{"formula": "TaVTe2", "sg": "R-3m, rhombohedral", "xc": "DFT (LDA)", "formation energy from the elements [eV/atom]": 0.22}
{"formula": "Ni3VAsO8", "sg": "C2/m", "xc": "PBE+U", "formation energy from the elements [eV/atom]": -1.71}
{"formula": "MgZn4O5", "sg": "I-4, tetragonal", "xc": "MACE-MPA-0 (machine-learned potential)", "formation energy from the elements [eV/atom]": -1.81}
{"formula": "TiCuSn", "sg": "P63mc, hexagonal", "xc": "DFT (PBEsol)", "formation energy from the elements [eV/atom]": -0.28}
{"formula": "MgZn2S3", "sg": "P3m1, trigonal", "xc": "PBEsol+D3", "remark": "doubtful: it includes the strain energy of another functional's geometry", "formation energy from the elements [eV/atom]": -1.07}
{"formula": "SbGa4PAs4", "sg": "Cm, monoclinic", "xc": "PBEsol+D3", "formation energy from the elements [eV/atom]": -0.13}
{"formula": "MnAl2B6", "sg": "C2/m, monoclinic", "xc": "DFT (PBE)", "remark": "doubtful: it includes the strain energy of another functional's geometry", "formation energy from the elements [eV/atom]": -0.11}
{"formula": "BaZrSi2O7", "sg": "Imma, orthorhombic", "xc": "DFT (PBE)", "formation energy from the elements [eV/atom]": -2.60}
{"formula": "YSc2AlN4", "sg": "P2/m", "xc": "DFT (PBEsol)", "formation energy from the elements [eV/atom]": -1.68}
{"formula": "HfNbCN", "sg": "P4/mmm, tetragonal", "xc": "DFT (PBE)", "formation energy from the elements [eV/atom]": -1.15}
{"formula": "MgCdB4C4", "sg": "P2/m, monoclinic", "xc": "SevenNet-0 (machine-learned potential)", "formation energy from the elements [eV/atom]": -0.04}
{"formula": "La2YAl3O9", "sg": "P-3m1", "xc": "WC", "remark": "doubtful: it includes the strain energy of another functional's geometry", "formation energy from the elements [eV/atom]": -3.36}
{"formula": "Ti2SiGe", "sg": "C2/m, monoclinic", "xc": "RPBE", "formation energy from the elements [eV/atom]": -0.46}
{"formula": "SrTiSi2", "sg": "Pmc21, orthorhombic", "xc": "PET-OMAD-S (machine-learned potential)", "formation energy from the elements [eV/atom]": -0.37}
{"formula": "SbS2F", "sg": "P42/mmc, tetragonal", "xc": "SevenNet-0 (machine-learned potential)", "formation energy from the elements [eV/atom]": -0.20}
{"formula": "TiRu2Ir", "sg": "P4/mmm, tetragonal", "xc": "DFT (PBEsol)", "formation energy from the elements [eV/atom]": -0.12}
{"formula": "ZrTiN2", "sg": "P4/mmm", "xc": "DFT (PBEsol)", "remark": "doubtful: it includes the strain energy of another functional's geometry", "formation energy from the elements [eV/atom]": -1.89}
{"formula": "CuMo3", "sg": "R-3m, rhombohedral", "xc": "vdW-DF-cx", "remark": "doubtful: it includes the strain energy of another functional's geometry", "formation energy from the elements [eV/atom]": 0.41}
{"formula": "α-NiS", "sg": "P63/mmc, hexagonal", "case": "started as P-3m1", "xc": "DFT (r2SCAN)", "formation energy from the elements [eV/atom]": -0.37, "measured": "formation enthalpy = -92.8 kJ/mol (NiAs type, 298 K)"}
{"formula": "HGaO2", "sg": "Pnnm, orthorhombic", "xc": "DFT (r2SCAN)", "formation energy from the elements [eV/atom]": -1.72, "measured": "HGaO2 (Pnma): formation enthalpy = -705.1 kJ/mol (powder, from solubility measurements and heat-capacity entropy)"}
{"formula": "HfTaNb2N4", "sg": "P4/mmm, tetragonal", "xc": "DFT (PBE)", "remark": "doubtful: it includes the strain energy of another functional's geometry", "formation energy from the elements [eV/atom]": -1.32}
{"formula": "InGaAlAs3", "sg": "Cm, monoclinic", "xc": "PET-OMat-S+D3(BJ) (machine-learned potential)", "formation energy from the elements [eV/atom]": -0.28}
{"formula": "K2AuAlI6", "sg": "P4/mmm, tetragonal", "xc": "DFT (PBE)", "formation energy from the elements [eV/atom]": -0.88}
{"formula": "Ca3CrReSe7", "sg": "I4mm, tetragonal", "xc": "DFT (PBE)", "remark": "doubtful: it includes the strain energy of another functional's geometry", "formation energy from the elements [eV/atom]": -0.80}
{"formula": "GaAlNAs", "sg": "P3m1", "xc": "DFT (r2SCAN)", "formation energy from the elements [eV/atom]": -0.44}
{"formula": "YCoO3", "sg": "R-3c, rhombohedral", "xc": "DFT (LDA)", "formation energy from the elements [eV/atom]": -2.70}
{"formula": "MoSTe", "sg": "P63mc, hexagonal", "xc": "DFT (LDA)", "formation energy from the elements [eV/atom]": -0.70}
{"formula": "LiMgAuSn", "sg": "F-43m, cubic", "xc": "PET-OMat-S (machine-learned potential)", "formation energy from the elements [eV/atom]": -0.40}
{"formula": "spinel Y2CdSe4", "sg": "Fd-3m, cubic", "xc": "PET-OMAD-S (machine-learned potential)", "formation energy from the elements [eV/atom]": -1.51}
{"formula": "Ti3SeS2", "sg": "P-6m2, hexagonal", "xc": "DFT (PBE)", "formation energy from the elements [eV/atom]": -1.35}
{"formula": "AgGa4", "sg": "P-6m2, hexagonal", "xc": "DFT (LDA)", "formation energy from the elements [eV/atom]": 0.05}
{"formula": "MgCo2F8", "sg": "I422, tetragonal", "xc": "PBE+U", "formation energy from the elements [eV/atom]": -2.49}